DFT results

formula; space group; system; method; remark; result; experimental value
orthorhombic lanthanum monosilicide; Cmcm; -; DFT-r2SCAN; -; density of states N(E) averaged over approximately E_F ± 0.2 eV 0.686 states/eV per atom; -
monoclinic silicon carbide; Cm; -; DFT-PBE; -; atomic volume 10.6 Å³/atom; SiC (R3m): volume = 10.35 Å³/atom (diffraction)
monoclinic Si4C3Ge; Pm; B_C (site 3 of 3), 8.33% B; DFT (LDA); -; density of states N(E) averaged over approximately E_F ± 0.4 eV 0.088 states/eV per atom; -
tetragonal Al6Ni2IrRu3; P4mm; Cu_Ni (site 2 of 2), 1 in 4; DFT-PBE; doubtful: it includes the strain energy of another functional's geometry; substitutional energy 0.72 eV; -
InGa5N6; Cm; neutral Ga vacancy (site 5 of 5), 36-atom cell; DFT-PBEsol; -; "total spin magnetic moment of the cell 2.998 μ_B; largest local magnetic moment (spin contribution) 0.428 μ_B"; -
Li2Bi2Se3S; Imm2; (100) surface, 14.0 Å film; DFT (LDA); -; ionisation energy 5.05 eV; -
tetragonal NiPtCo; I4mm; -; DFT-PBEsol; without LO-TO splitting; highest Γ-point phonon frequency 269 cm-1; -
orthorhombic WTa; Cmmm; (010) surface, 9.3 Å film; DFT-r2SCAN; -; surface energy σ 2.90 J/m^2; -
zincblende indium antimonide; -; (110) surface, 18.2 Å film; HSEsol; -; CBM depth below vacuum 3.85 eV; electron affinity = 4.59 eV (single crystal, (110) face, photoelectric threshold minus gap)
monoclinic gallium(III) sulfide; Cc; (010) surface, 9.8 Å film; DFT-PBEsol; doubtful: it includes the strain energy of another functional's geometry; surface energy σ 0.50 J/m^2; -
Sn3S2Se4; Cm; -; PBE+D3(BJ); doubtful; directional harmonic mean hole mass ⟨1/m_h*⟩⁻¹ 0.574 m_0; -
orthorhombic VHfO4; Cmmm; (010) surface, 13.2 Å film; PET-OMat-S (machine-learned potential); -; surface energy σ 0.76 J/m^2; -
RhB; P63/mmc; -; DFT-PBE; doubtful: it includes the strain energy of another functional's geometry; heat of formation -0.36 eV per atom; -
spinel nickel germanate; -; Sb_Ge, 1 in 4; DFT-HSE06; -; "calculated widest DOS gap near the Fermi level E_F 0.978 eV; calculated energy of the lowest unoccupied state relative to the highest occupied state 0.527 eV; total spin magnetic moment of the cell 15 μ_B; largest local magnetic moment (spin contribution) 1.694 μ_B"; -
orthorhombic Pt2Ru; Immm; V_Ru[0], 27-atom cell, Pt-rich; DFT-PBE; -; E_f 0.71 eV; -
trigonal Al3P2As; P3m1; (11-20) surface, 5.9 Å film; DFT-r2SCAN; -; ionisation energy 5.70 eV; -
orthorhombic VTiO4; Pmn21; (100) surface, 5.8 Å film; DFT-PBE; -; net magnetization 0.17 μB per atom; -
orthorhombic tin dioxide; Pbca; -; HSE03; -; calculated bandgap energy 2.75 eV; SnO2 (P42/mnm): band gap = 3.5 eV (approximate)
Janus SnSSe; P3m1; sheet, 1 layer; r2SCAN+D3(BJ); doubtful; ionisation energy 6.59 eV; -
trigonal Sn2TiSiO8; P3m1; -; optB88-vdW; -; electron effective mass m* 0.73 m_0; -
Li3Ga2AlSO5; P1; -; DFT-PBEsol; -; electron effective mass m* 0.39 m_0; -
InTe; -; I substituting for Te in a sheet, 12.5% I; DFT-PBE; doubtful; "total spin magnetic moment of the cell 0.219 μ_B; largest local magnetic moment (spin contribution) 0.020 μ_B"; -
monoclinic Ga2InAs3; Cm; V_As[0] (next to 2 Ga and 2 In), 30-atom cell, from the pure elements; PBE+D4; doubtful: it includes the strain energy of another functional's geometry; E_f 2.01 eV; -
tetragonal Ga2InP3; I-4m2; -; DFT-PBEsol; -; "length of lattice vector a 3.941 angstrom; c-axis lattice parameter 16.82 angstrom"; -